When LiMg2 (space group #189) is calculated with PET-OMat-S (machine-learned potential), the volume per atom is 21.5 Å³/atom. When Hf2NbCN2 (space group #44) is calculated with optB88-vdW, the electronic density of states near the Fermi level (within about 0.2 eV) is 0.314 states/eV per atom. When orthorhombic dicobalt silicide is calculated with PBEsol, the net magnetic moment μ is 0.15 Bohr magnetons per atom. We ran PBE on Ta2WMo3C6 (space group Cm) (+3% uniaxial strain along [001]) (remark: doubtful) and found that its longest Mo–neighbour distance in the first coordination sphere is 2.439 Å. When Co2GaO3F (space group #62) is calculated with PBE+U, the largest local magnetic moment (spin contribution) is 2.750 μ_B. When niobium monoarsenide (NbAs) (space group #109) (+1% biaxial strain in the (001) plane) is calculated with WC, the strain energy per atom is 3.415 meV per atom and the direction-averaged in-plane stress σip (positive for tension) is 3.175 GPa. We ran mBJ on LuBiAl2O6 (space group #146) (+2.4% biaxial strain in the (0001) plane) and found that its directionally averaged hole effective mass (harmonic mean) is 1.764 mₑ. When spinel nickel orthogermanate is calculated with r2SCAN, the net magnetic moment μ is 0.57 Bohr magnetons per atom. When antifluorite dipotassium selenide is calculated with LDA (VWN), the CBM effective mass is 0.30 mₑ. When MgZnSe2 (space group #156) (P3m1 order with 12% unlike pairs) is calculated with PBEsol, the enthalpy of formation is -0.90 eV/atom. We ran rSCAN on rutile molybdenum(IV) oxide and found that its calculated band-gap energy is 0.00 eV. When Zn6WTeN8 (space group Pm) (-2.4% uniaxial strain along [001]) is calculated with PBEsol, the strain energy per atom is 4.106 meV per atom and the σ_uniaxial (tensile > 0) is -4.259 GPa. We ran PBEsol on strontium hafnium oxide (SrHfO3) (space group #127) and found that its ρ is 7.701 g/cc, its average nearest-neighbor distance is 2.177 Å, its cell length a is 5.720 Å, its cell length c is 4.141 Å and its minimum distance from Hf to any other atom is 2.070 Å. In the lab, SrHfO3 (perovskite) shows a density of 7.74 g/cm³ (from unit-cell volume). We ran PBE+rVV10L on NiAs-type chromium monoantimonide (space group #194) (+2% uniaxial strain along [11-20]) and found that its net magnetic moment μ is 1.41 Bohr magnetons per atom. When MgZn3O4 (space group #6) is calculated with CHGNet 0.3.0 (machine-learned potential), the volume per atom is 12.4 Å³/atom. We ran PBE on AlB2-type yttrium diboride (+2.4% biaxial strain in the (0001) plane) and found that its calculated band-gap energy is 0.00 eV. When unstrained YB2 (P6/mmm) is measured, the band gap is 0 eV (metallic, no gap). We ran LDA on Ni6Ge2P (space group #189) and found that its volume per atom is 11.1 Å³/atom. When Ga5As4Sb (space group #8) is calculated with GFN1-xTB (tight binding), the volume per atom is 25.0 Å³/atom. When ZrPdSi2 (space group #26) is calculated with PBEsol, the ρ is 6.593 g/cc, the average nearest-neighbor distance is 2.559 Å, the cell length a is 2.974 Å, the unit cell dimension b is 7.048 Å, the cell length c is 6.099 Å and the mean distance between the palladium site and the 6 closest atoms is 2.536 Å. We ran GFN1-xTB (tight binding) on SnSi11 (space group R3) and found that its volume per atom is 22.6 Å³/atom. We ran PET-OMat-S (machine-learned potential) on Zr2NCl (space group #187) (+1.2% biaxial strain in the (0001) plane) and found that its volume per atom is 15.7 Å³/atom. When YLuTa2O8 (space group #5) (+1% uniaxial strain along [010]) is calculated with r2SCAN, the volume per atom is 12.2 Å³/atom. We ran PBE on MgZn7O8 (space group #6) (-1.6% biaxial strain in the (010) plane) and found that its longest O–neighbour distance in the first coordination sphere is 2.007 Å and its out-of-plane strain normal to (010) is 1.740 %. We ran r2SCAN on Cd2Zn2Se3Te (space group #8) (-4.5% biaxial strain in the (001) plane) and found that its volume per atom is 25.9 Å³/atom. We ran PBE on VCo2NiSi2 (space group #31) and found that its longest V–neighbour distance in the first coordination sphere is 2.865 Å. When tungsten monocarbide (WC) (space group #186) (-2% biaxial strain in the (0001) plane) is calculated with r2SCAN, the volume per atom is 12.5 Å³/atom. When unstrained WC (P-6m2) is measured, the volume is 10.38 Å³/atom (300 K, diffraction). When Ge5SSe2Te2 (space group #8) (-4.5% biaxial strain in the (001) plane, other dimensions held) is calculated with PBEsol, the direction-averaged in-plane stress σip (positive for tension) is -6.259 GPa. We ran PET-MAD-S 1.6 (machine-learned potential) on TaNbO5 (space group #11) and found that its volume per atom is 13.9 Å³/atom. When AlBAsSb (space group #160) is calculated with PET-OMAD-S (machine-learned potential), the lowest zone-centre optic mode frequency (negative when imaginary) is 73.82 1/cm. When TiTaRuCu (space group #216) is calculated with PBE, the electronic density of states near the Fermi level (within about 0.2 eV) is 0.800 states/eV per atom and the mean magnitude of the group velocity on the Fermi surface is 2.624 10⁵ m/s. We ran PET-OMAD-S (machine-learned potential) on GaBAs2 (space group #160) (on the lattice of GaBP2) (remark: without LO-TO splitting) and found that its highest-frequency Γ mode without LO–TO splitting is 720 1/cm. When L11 PtCu (space group R-3m) is calculated with PBE (remark: doubtful), the electronic density of states near the Fermi level (within about 0.2 eV) is 0.434 states/eV per atom.